First-principles data

Formula, Space group, System, experiment, Functional, Remark, ω_max(Γ) [cm-1]
tetragonal Rh3CuAl4, "P4/mmm, tetragonal", -, -, PBEsol, without LO-TO splitting, 398
rhombohedral BaAgZn2, "R-3m, rhombohedral", -, -, PET-OMat-S (machine-learned potential), without LO-TO splitting, 152
hexagonal BaAg2Sn3, "P6/mmm, hexagonal", -, -, HSE06, without LO-TO splitting, 157
monoclinic Li3AgH4Se4, "P2, monoclinic", -, -, PET-OMAD-S (machine-learned potential), doubtful: it relaxed to a cell whose proportions differ from the given one's by over 8%; without LO-TO splitting, 2242
triclinic C10H24Cu2N4O8, "P-1, triclinic", -, -, rVV10, not the ground state; without LO-TO splitting, 3083
hexagonal RhRu6Pt, "P-6m2, hexagonal", -, -, PBEsol, without LO-TO splitting, 246
triclinic Cu2CdPbSeS3, "P1, triclinic", -, -, SevenNet-l3i5 (machine-learned potential), without LO-TO splitting, 274
monoclinic YCuTe2, "C2/m, monoclinic", -, -, PBEsol, without LO-TO splitting, 186
orthorhombic PtCuAl3, "Imm2, orthorhombic", -, -, PET-OMat-S (machine-learned potential), without LO-TO splitting, 399
tetragonal Sc2PdSb3, "P-4m2, tetragonal", -, -, PET-OMat-S (machine-learned potential), without LO-TO splitting, 191
rhombohedral RbCrSe2, "R-3m, rhombohedral", -, -, r2SCAN, without LO-TO splitting, 266
tetragonal In3PAs2, "I-4m2, tetragonal", -, -, SevenNet-0+D3(BJ) (machine-learned potential), without LO-TO splitting, 302
tetragonal Ta2CrCo, "P4/mmm, tetragonal", -, -, PBEsol, without LO-TO splitting, 289
Mg2Si, Fm-3m, +1.6% uniaxial strain along [111], unstrained Mg2Si (Fm-3m): highest zone-centre phonon = 267 cm⁻¹ (at 300 K), PBEsol+D3(BJ), without LO-TO splitting, 302
tetragonal ScIrCoB2, "I-4m2, tetragonal", -, -, MACE-MPA-0 (machine-learned potential), without LO-TO splitting, 494
tetragonal Sc2PtGa, "P4/mmm, tetragonal", -, -, PBEsol, without LO-TO splitting, 282